DFT results

According to DFT-PBE, nickel boride (Ni7B8) [Immm] has an atomic volume of 8.0 Å3/atom.

Experimentally, AlCs3F6 (Fm-3m) has a volume of 20.26 Å³/atom (diffraction). According to DFT-r2SCAN, cubic AlCs3F6 has an atomic volume of 19.9 Å3/atom.

At the DFT-PBE level, hafnium rhodium silicide (HfRhSi) [Pnma] shows an atomic volume of 15.9 Å3/atom.

According to DFT-r2SCAN, YTh6Au3 intermetallic [P63mc] has an atomic volume of 29.4 Å3/atom.

According to DFT-r2SCAN, Sc5FeSb3 [P63/mcm] has an atomic volume of 21.2 Å3/atom.

According to DFT-r2SCAN, EuBe2(BO3)2 [P-1] has an atomic volume of 10.3 Å3/atom.

According to r2SCAN+U, Sr3PbNiO6 [R-3c] has an atomic volume of 14.1 Å3/atom.

According to DFT-PBE, Ta4Re3Cu intermetallic [Im-3m] has an atomic volume of 16.2 Å3/atom.